First-principles data

hybrid DFT (HSE06) predicts that BaSrZn2In2 (Cm) has a calculated band gap E_g of 0.00 eV.
DFT (r2SCAN) gives In2Ga3P4Sb (Imm2) a ΔH_f of -0.35 eV/atom.
DFT (LDA) predicts that rock salt MgSe (biaxially strained by +3% in the (110) plane) has a calculated band gap E_g of 1.42 eV. Experimentally, unstrained MgSe (zincblende, F-43m) has a band gap of 4.0 eV.
DFT (r2SCAN) predicts that Nb7Au (P4/mmm) has a mean density of states in a window of roughly ±0.2 eV centred on E_F of 0.846 states/eV per atom.
DFT (r2SCAN) gives MgCaBa (I4mm) (biaxially strained by +2% in the (110) plane) an a-axis lattice constant of 4.208 Å, a cell parameter along the c axis of 14.79 Å, a density of 2.559 g cm⁻³, a mean NN distance of 3.548 Å, a smallest first-neighbour distance of barium of 3.786 Å and a largest Ba–ligand distance in the first coordination shell of 4.415 Å.
PET-MAD-S 1.6+D3(BJ) (machine-learned potential) predicts that hexagonal WSi2 (remark: without LO-TO splitting) has a highest-frequency Γ mode without LO–TO splitting of 440 1/cm. As measured, WSi2 (I4/mmm) has a highest zone-centre phonon of 450 cm⁻¹ (film, Raman scattering).
DFT (r2SCAN) gives Ba2AuIn3 (Cm) (at 2 GPa) a mean density of states in a window of roughly ±0.2 eV centred on E_F of 0.666 states/eV per atom.
hybrid DFT (HSE06) predicts that Ca3SrS4 (P4/mmm) (-0.75% uniaxial deformation along [110]) has an average volume per atom of 24.2 Å3/atom.
PET-OMat-S+D3(BJ) (machine-learned potential) gives TiK2H6 (P-62m) an isotropic shear modulus μ (Hill approximation) of 37.03 GPa, an E_Hill of 85.82 GPa, a single-crystal elastic constant C11 of 89.90 GPa, a single-crystal elastic constant C12 of 17.25 GPa, a single-crystal elastic constant C13 of 10.89 GPa and a single-crystal elastic constant C33 of 121.6 GPa.
B3PW91 predicts that GaAlY4N6 (C2/m) has a calculated band gap E_g of 2.29 eV.
PET-OMat-S (machine-learned potential) predicts that AlB2N3 (P3m1) has an average volume per atom of 7.5 Å3/atom.
DFT (LDA) gives Cu2Pt3La (P6/mmm) a calculated band gap E_g of 0.00 eV.